Computed values

| crystal | symmetry | case | theory | result | measured |
|---|---|---|---|---|---|
| BaLi₂MgO₈P₂ | P-3 | - | HSE06 hybrid DFT | calculated minimum direct energy gap 7.94 eV | - |
| Na₂S₃Sn | Cmc2₁ | - | r²SCAN+rVV10 | crystal density 2.72 g/cm³; atomization energy per atom 3.47 eV per atom | Na2S3Sn (α (low-temperature), monoclinic, C2/c): density 3.43 g/cm³ (calculated from X-ray cell) |
| C₂GdRu₆Sn | Fm-3m | - | r2SCAN meta-GGA | magnetic moment per atom 0.7 μ_B/atom | - |
| AgBP₄Si₂ | I-4 | - | HSEsol | calculated band gap 1.0 eV | - |
| H₆Mn₂Y | F-43m | - | r2SCAN meta-GGA | enthalpy of formation -0.4 eV per atom | - |
| FeRb₃S₃ | P-62m | - | DFT (PBE) | magnetic moment per atom 0.6 μ_B/atom | - |
| C₃Li₅NaO₉ | Pm | - | HSE06 hybrid DFT | cell volume per atom 10 Å³/atom | - |
| K₃O₁₂W₄ | P4/mmm | - | DFT (PBEsol) | enthalpy of formation -2.2 eV per atom | - |
| Bi2MgFeO6 | R3 | - | r²SCAN+U | largest local moment 3.92 Bohr magnetons; magnetisation μ0M 0.00 T; energy by which FM order is favored over the best competing order -1 meV per magnetic atom | - |
| AuInSc | P-62m | - | r2SCAN meta-GGA | elastic shear modulus 55 GPa; Young modulus 140 GPa | - |
| Gd₂LiNaO₄ | P2₁ | - | r2SCAN meta-GGA | enthalpy of formation -3.0 eV per atom | - |
| ferrous sulfide (FeS) | Pnma | double counting: following, kelvin: 600 | PBEsol+DMFT at 600 K, paramagnetic | paramagnetic bandgap Eg calculated with DMFT 0.0 eV; largest screened local moment along one axis from paramagnetic DMFT 3.6 Bohr magnetons; maximum DMFT instantaneous local moment √⟨m_z²⟩ 3.66 Bohr magnetons | FeS (phase not stated): band gap 0.1 eV |
| rhenium(IV) fluoride (ReF₄) | C2/m | - | r2SCAN meta-GGA | crystal density 5.88 g/cm³; E_hull (compound itself excluded from the hull) 52 meV per atom; atomization energy per atom 4.37 eV per atom | ReF4 (tetragonal): density 7.49 g/cm³ (298 K) |
| Ir₄Mn₂Si₂Y | I4/mmm | - | r2SCAN meta-GGA | enthalpy of formation -0.9 eV per atom | - |
| Sr3Fe4O8Cl2 | R-3 | - | DFT (PBE) | calculated band gap 1.7 eV | - |
| BiCrO3 | C2/c | - | DFT (PBE) | enthalpy of formation -1.5 eV per atom | - |
| Ru₄SbTe₇ | Pm | - | vdW-DF-cx | magnetic moment per atom 0.0 μ_B/atom | - |
| Na2CuInBr6 | R3 | - | r²SCAN+rVV10 | calculated band gap 1.5 eV | - |
| AlLiO₆Pt₂ | R3 | - | HSE06 hybrid DFT | calculated minimum direct energy gap 3.84 eV | - |
| LiZn2AlS4 | Pmn21 | - | r2SCAN meta-GGA | crystal density 3.09 g/cm³; E_hull (compound itself excluded from the hull) 5 meV per atom; atomization energy per atom 3.71 eV per atom | - |
| Ir2PbB2 | Fddd | - | DFT (PBE) | enthalpy of formation -0.1 eV per atom | - |
| elpasolite Cs₂F₆NaSc | - | - | r²SCAN, Reuss's bound at 300 K | r2SCAN-calculated K_Reuss at 300 K 35 GPa | - |
| gallium orthotantalate (GaTaO₄) | Pnc2 | - | r²SCANh | calculated band gap 4.9 eV | GaTaO4 (P2/c): band gap 4.61 eV (powder, diffuse reflectance) |
| NiO₂Rb | C2/m | - | HSE06 hybrid DFT | calculated minimum direct energy gap 3.08 eV | - |